- In2IClBr4 in P1: PET-OMat-S+D3(BJ) (machine-learned potential) energy of formation -1.12 eV per atom
- Sr6Bi3IBr2 in C2/m, +1.5% equibiaxial strain in (001): hybrid DFT (HSE06) longest distance from Sr to its first shell of neighbours 3.583 Å, strain normal to the (001) plane -1.467 %
- Ca2MnTeO6 in Fm-3m: DFT (r2SCAN) (remark: not the ground state) lowest optical phonon at the zone centre (negative if imaginary) -227.3 cm⁻¹
- Zn2Sn2Bi3As in C2: optB88-vdW (remark: doubtful: it includes the strain energy of another functional's geometry) energy of formation 0.03 eV per atom
- Cr3Si-type Nb3Rh, uniaxial [110] strain of -0.5%: DFT-PBEsol calculated band gap 0.00 eV [measured: unstrained Nb3Rh (Pm-3n): band gap = 0 eV (a metal, no gap)]
- AlBN2 in P-4m2, +0.75% equibiaxial strain in (110): DFT (r2SCAN) lattice constant a 2.803 Å, lattice constant c 4.143 Å, density 3.359 g/cm³, mean distance to the nearest neighbour 1.700 Å, shortest distance from Al to its first shell of neighbours 1.841 Å, longest distance from Al to its first shell of neighbours 1.841 Å
- Ga3BAs4 in P-4m2, lattice parameters set to Ga3BP4 values: DFT-PBEsol lowest optical phonon at the zone centre (negative if imaginary) 34.59 cm⁻¹
- Zn3Al in I4/mmm: DFT (LDA) (remark: without LO-TO splitting) top optical phonon 285 cm⁻¹